{"compound": "YAgO3", "space_group": "P63cm", "system": "at 8 GPa", "method": "PET-OMat-S (machine-learned potential)", "mean atomic volume [Å³/atom]": 13.3}
{"compound": "tetragonal C1 Li2 Mg2 S1", "space_group": "No. 99", "method": "PBEsol", "mean atomic volume [Å³/atom]": 15.7}
{"compound": "tetragonal Cl4 K2 Pt1", "space_group": "No. 123", "method": "r2SCAN", "mean atomic volume [Å³/atom]": 29.0, "measured": "volume 29.23 Å³/atom (diffraction)"}
{"compound": "rhombohedral Na1 S2 Yb1", "space_group": "No. 166", "method": "r2SCAN", "mean atomic volume [Å³/atom]": 21.6, "measured": "volume 22.07 Å³/atom (diffraction)"}